Calculated properties

NiSi2 (Fm-3m) was studied in PBEsol, where its volume equals 13 Å³ per atom. When it is measured, the volume is 13.17 Å³/atom (diffraction).
Within r2SCAN, monoclinic ordered NbAs0.25P0.75 (C2) (+0.8% biaxial strain in the (001) plane) is found to have a volume of 17 Å³ per atom.
hexagonal La2O3 (P-3m1) (+1.5% biaxial strain in the (0001) plane) was studied in PET-OMat-S+D3(BJ) (machine-learned potential), where its volume equals 16 Å³ per atom. As measured, unstrained La2O3 (Ia-3) has a volume of 18.62 Å³/atom (diffraction).
trigonal B3Ga3N4Sb2 (P3m1) was studied in rev-vdW-DF2, where its volume equals 15 Å³ per atom.
Within PET-OMat-S (machine-learned potential), rhombohedral Cd2FN (R-3m) (+1.5% uniaxial strain along [0001]) is found to have a volume of 15 Å³ per atom.
Within PBEsol, cubic BF4InS (F-43m) is found to have a volume of 12 Å³ per atom.
tetragonal As2BaIrMn (I-4m2) was studied in vdW-DF-C09, where its volume equals 21 Å³ per atom.
Within WC, cubic Li3Pb (Fm-3m) is found to have a volume of 19 Å³ per atom. Experimentally, it has a volume of 18.69 Å³/atom (diffraction).